Simulation summary

When CoCsO2 [P4/nmm] is calculated with HISS (remark: not the ground state), the elastic stiffness constant C33 is 14.21 GPa, the elastic stiffness constant C44 is 13.64 GPa, the maximum atom-resolved spin moment is 2.978 μ_B and the ν (Hill average) is 0.243. In the lab, CoCsO2 (Cmce) shows an ordered moment of 2.628 μB (for Co, 300 K, neutron powder diffraction).